GGA-PBEsol run on BiGaN2 (R-3m) finished: density of states within about 0.2 eV of the Fermi level = 0.079 states/eV per atom
DFT-LDA run on SiO2 (P6222) finished: volume = 13 Å³/atom [measured: volume = 13.23 Å³/atom (diffraction)]
MACE-MPA-0 (machine-learned potential) run on YZnNi4 (Cmmm) finished: volume = 14 Å³/atom
DFT-LDA run on Bi2NbTe3 (P-3m1), constrained to the Bi2SbTe3 lattice (remark: doubtful) finished: density of states within about 0.2 eV of the Fermi level = 1.233 states/eV per atom
GGA-PBE run on MgCd2HgSe4 (Pmm2), -1.5% uniaxial strain along [010] (remark: doubtful) finished: hole mass (harmonic mean over directions) = 0.578 m_e
rVV10 run on Ga4TeSeS2 (P3m1), +1.5% biaxial strain in the (0001) plane finished: lowest optical phonon at the zone centre (negative if imaginary) = 21.19 cm⁻¹
GGA-PBE run on V4ZnC3 (P63/mmc) finished: density of states within about 0.4 eV of the Fermi level = 0.534 states/eV per atom
GGA-PBE run on vacancy-ordered double perovskite Cs2HfCl6, constrained to the Cs2GeCl6 lattice finished: theoretical smallest direct gap = 4.233 eV [measured: unstrained Cs2HfCl6 (Fm-3m): optical gap = 5.6 eV (powder, photoluminescence excitation maximum of the intrinsic 375 nm emission)]
GGA-PBEsol run on rock-salt BaS (Fm-3m) finished: static dielectric constant = 14 [measured: static permittivity = 11.3]
rigid-ion Morse (force field) run on BaSrTi2O6 (P4/mmm), (001) in-plane biaxial strain of -1.5% finished: volume = 12 Å³/atom
rev-vdW-DF2 run on BaInNH2 (P-6m2) finished: volume = 22 Å³/atom
r2SCAN+SOC run on MoSiC2 (P3m1), +3% (10-10) biaxial strain, out-of-plane dimension fixed (remark: doubtful: the average over energy may be far from the value at the Fermi level itself, and can even change the other way) finished: density of states within about 0.2 eV of the Fermi level = 0.294 states/eV per atom
GFN1-xTB (tight binding) run on ordered W0.5Mo0.5S2 (P-6m2), uniaxial strain ∥ [0001]: +1.5% (remark: doubtful: it relaxed to a cell whose proportions differ from the given one's by over 8%) finished: lowest optical phonon at the zone centre (negative if imaginary) = 19.82 cm⁻¹
GGA-PBE run on TiVSi2 (Pmm2) (remark: doubtful: it includes the strain energy of another functional's geometry) finished: formation energy = -0.4 eV/atom
PBE+D3(BJ) run on trigonal Se (P3121) (remark: doubtful: it relaxed to a cell whose proportions differ from the given one's by over 8%) finished: volume = 24 Å³/atom [measured: volume = 27.26 Å³/atom (diffraction)]
r2SCAN meta-GGA run on Ti3Ta2Cu5 (P3m1) finished: lattice constant a = 2.782 Å, lattice constant c = 22.20 Å, density = 9.184 g/cm³, mean distance to the nearest neighbour = 2.644 Å